DFT (PBEsol) gives the point defect F$_\text{O}$ (6-fold site) in tetragonal BaPbO$_3$ (x_F = 16.7%) a calculated widest gap near the Fermi level of 0.261 eV and a calculated gap between filled and empty levels of 0.000 eV. DFT-LDA predicts that the point defect Sc$_\text{Mo}$ in ordered W$_{0.5}$Mo$_{0.5}$Te$_2$ (P$\bar{6}$m2) (site fraction 1/4) has a calculated widest gap near the Fermi level of 0.413 eV and a calculated gap between filled and empty levels of 0.000 eV. HSE06@PBE gives a neutral Sb-on-Bi antisite in GeBi2Sb2Te7 (P-3m1) (36-atom cell) a calculated widest gap near the Fermi level of 0.427 eV and a calculated gap between filled and empty levels of 0.427 eV. DFT-LDA predicts that ordered WSe$_{1.5}$Te$_{0.5}$ (P3m1) has a calculated widest gap near the Fermi level of 0.809 eV and a calculated gap between filled and empty levels of 0.809 eV. HSE06 hybrid DFT predicts that the point defect Sr$_\text{Sc}$ (site 1 of 2) in Sc$_2$InAlN$_4$ (P2/m) ((001) biaxial strain ε$_∥$ = -0.5% (ordered-cell indexing), 1 of 8 sublattice sites) has a calculated widest gap near the Fermi level of 2.031 eV and a calculated gap between filled and empty levels of 0.000 eV. HSE06@PBE predicts that the point defect Ge$_\text{Si}$ in SiC$_7$ (P$\bar{4}$2m) (-1% (001) epitaxial strain, dopant fraction 1/4) has a calculated widest gap near the Fermi level of 3.514 eV and a calculated gap between filled and empty levels of 3.514 eV. PBE0 predicts that Te substituting for Se (next to 4 Zn) in CdZn2Se3 (P3m1) (1 in 12) has a calculated widest gap near the Fermi level of 2.409 eV and a calculated gap between filled and empty levels of 2.409 eV. DFT-LDA gives the neutral point defect V$_\text{O}$ in zircon-type BNbO$_4$ (cell size N$_{atoms}$ = 36) a calculated widest gap near the Fermi level of 1.825 eV and a calculated gap between filled and empty levels of 0.397 eV. PBE+D3(BJ) predicts that a neutral Li interstitial in Ga2TeSe (P-6m2) (32-atom cell) has a calculated widest gap near the Fermi level of 0.219 eV and a calculated gap between filled and empty levels of 0.000 eV. Measurements on GaTe0.5Se0.5 (alloy, monoclinic, C2/m) find a band gap of 1.8 eV (nanostructure, photoluminescence). SCAN predicts that the point defect Al$_\text{Ge}$ (next to 4 Ge) in ordered Ge$_{0.75}$Si$_{0.25}$ (R3m) (site fraction 1/21) has a calculated widest gap near the Fermi level of 0.486 eV and a calculated gap between filled and empty levels of 0.000 eV. DFT (PBE) predicts that Si$_2$GeN$_4$ (P2$_1$/m) has a calculated widest gap near the Fermi level of 3.496 eV and a calculated gap between filled and empty levels of 3.496 eV. HSE06@PBE gives the neutral point defect V$_\text{O}$ (site 2 of 6) in ordered Hf$_{0.25}$Zr$_{0.75}$O$_2$ (Amm2) (cell size N$_{atoms}$ = 24) a calculated widest gap near the Fermi level of 3.661 eV and a calculated gap between filled and empty levels of 2.013 eV.